DFT results

formula  space group  system  expt.  method  remark  highest zone-center phonon [cm-1]
NiBr2  R-3m  +2.4% biaxial strain in the (0001) plane  -  PBE+D3(BJ)  without LO-TO splitting  196
CdCl2  No. 166  under +1.5% shear between [1-100] and [0001]  -  MACE-MPA-0+D3(BJ) (machine-learned potential)  without LO-TO splitting  229
BiSbSe3  -  two-dimensional (2D) nanosheet  -  PET-OMAD-S+D3(BJ) (machine-learned potential)  without LO-TO splitting  216
Zn3B2Ge3C2  No. 187  -  -  PET-OMat-S (machine-learned potential)  without LO-TO splitting  624
Hf3ZrSe8  I-42m  -  -  SevenNet-l3i5 (machine-learned potential)  without LO-TO splitting  220
NaNbSe2  No. 194  +1.2% equibiaxial strain in (0001)  -  MACE-MPA-0 (machine-learned potential)  without LO-TO splitting  269
La2RuAlO6  P4/mmm  -  -  MACE-MPA-0 (machine-learned potential)  without LO-TO splitting  735
WVO4  No. 65  -  -  PET-OMat-S (machine-learned potential)  doubtful: it relaxed to a cell whose proportions differ from the given one's by over 8%; without LO-TO splitting  826
hexagonal CrSi2  -  +1.2% axial strain in the [0001] direction  CrSi2 (P6222): highest zone-centre phonon 456 cm⁻¹ (the highest Raman-active mode, at 295 K, by Raman spectroscopy, on a single crystal)  DFT (r2SCAN)  without LO-TO splitting  483
Mg2ZrTiO6  No. 225  -  -  SevenNet-l3i5 (machine-learned potential)  without LO-TO splitting  927
ceria (CeO2)  No. 225  +3% axial strain in the [111] direction  unstrained CeO2 (cubic fluorite, Fm-3m): highest zone-centre phonon 464 cm⁻¹ (ceramic, 300 K, Raman scattering)  DFT-PBE  without LO-TO splitting  413
GdGaO3  No. 161  -  -  MACE-MPA-0 (machine-learned potential)  without LO-TO splitting  664